* potassium tin phosphide KSnP [P6$_{3}$mc], neutral $\mathrm{V_{Sn}}$, 24-atom cell: rSCAN (remark: doubtful: the moment doesn't fit the electron count, so bands are partly filled on this k-mesh) calculated max. energy gap near E$_{F}$ 0.724 eV, calculated occupied-unoccupied gap 0.000 eV
* zinc blende BN, neutral $\mathrm{N_{i}}$, 32-atom cell: GGA-PBE calculated max. energy gap near E$_{F}$ 1.906 eV, calculated occupied-unoccupied gap 0.000 eV [expt.: undoped BN (zinc blende, F-43m): band gap 6.2 eV (soft x-ray emission spectroscopy)]
* tetragonal ZrO$_{2}$, $\mathrm{N_{O}}$, 1 in 16: HSE06@PBE calculated max. energy gap near E$_{F}$ 3.048 eV, calculated occupied-unoccupied gap 1.623 eV, total magnetic moment per cell 1 μ_B, max. atomic spin moment m$_{s}$ 0.227 μ_B [expt.: undoped ZrO2 (tetragonal, P42/nmc): band gap 5.8 eV]
* sodium strontium indium phosphide NaSrIn$_{3}$P$_{4}$ [P-43m]: PBE+D3(BJ) calculated max. energy gap near E$_{F}$ 0.314 eV, calculated occupied-unoccupied gap 0.314 eV
* MgZnF4 [P-421m]: PBE0@PBE calculated max. energy gap near E$_{F}$ 8.001 eV, calculated occupied-unoccupied gap 8.001 eV
* NaBiSn2O6 [R3], Sb substituting for Sn (site 2 of 2), 1 in 6: GGA-PBEsol calculated max. energy gap near E$_{F}$ 1.407 eV, calculated occupied-unoccupied gap 0.000 eV
* zirconium telluride ZrTe$_{5}$, 2D sheet: GGA-PBE (remark: doubtful: the k-points may have missed a band edge, or a crossing of bands) calculated max. energy gap near E$_{F}$ 0.208 eV, calculated occupied-unoccupied gap 0.208 eV
* LaAlO3 [Imma], neutral O vacancy (site 1 of 2), 40-atom cell: r²SCAN calculated max. energy gap near E$_{F}$ 2.443 eV, calculated occupied-unoccupied gap 1.638 eV [expt.: undoped LaAlO3 (perovskite): band gap 5.6 eV (d-state bandgap)]
* cesium calcium chloride CsCaCl$_{3}$ [Cmmm], $\mathrm{Y_{Ca}}$, under -1.5% of biaxial strain in the (110) plane (on the ordered crystal's own axes), 16.7% Y: PBE0+D3(BJ) calculated max. energy gap near E$_{F}$ 5.890 eV, calculated occupied-unoccupied gap 1.397 eV, total magnetic moment per cell 1 μ_B, max. atomic spin moment m$_{s}$ 0.404 μ_B
* RbLaS2 [R-3m], neutral lanthanum antisite on the rubidium site, 28-atom simulation cell, -2% equibiaxial strain parallel to (0001): GGA-PBE calculated max. energy gap near E$_{F}$ 2.212 eV, calculated occupied-unoccupied gap 0.000 eV [expt.: RbLaS2 (R-3m): band gap 3.84 eV (doped, band edge in photoluminescence excitation)]
* cadmium indium aluminum oxide CdInAlO$_{4}$ [R3m]: PBEsol0 calculated max. energy gap near E$_{F}$ 3.191 eV, calculated occupied-unoccupied gap 3.191 eV
* Ga4TeSe2S [P3m1], I substituting for Te, 1 in 4: PBE+D3(BJ) calculated max. energy gap near E$_{F}$ 0.635 eV, calculated occupied-unoccupied gap 0.000 eV
* Al3PAs2 [I-4m2], neutral P-on-Al antisite (next to 4 As), 30-atom cell: HSE06@PBE calculated max. energy gap near E$_{F}$ 1.358 eV, calculated occupied-unoccupied gap 0.541 eV
* Ge$_{3}$N$_{4}$ [I-43d], $\mathrm{C_{N}}$, 3.12% C: vdW-DF-C09 calculated max. energy gap near E$_{F}$ 0.854 eV, calculated occupied-unoccupied gap 0.854 eV
* MnCr2O4 [I41md]: GGA-PBEsol calculated max. energy gap near E$_{F}$ 1.075 eV, calculated occupied-unoccupied gap 1.075 eV [expt.: MnCr2O4 (Fd-3m): band gap 2.5 eV (single crystal, 10 K, optical conductivity onset from reflectivity)]
* BiSb$_{3}$SeTe$_{5}$, neutral $\mathrm{V_{Sb}}$ (site 2 of 3) in a sheet, 20-atom cell: GGA-PBEsol calculated max. energy gap near E$_{F}$ 0.475 eV, calculated occupied-unoccupied gap 0.000 eV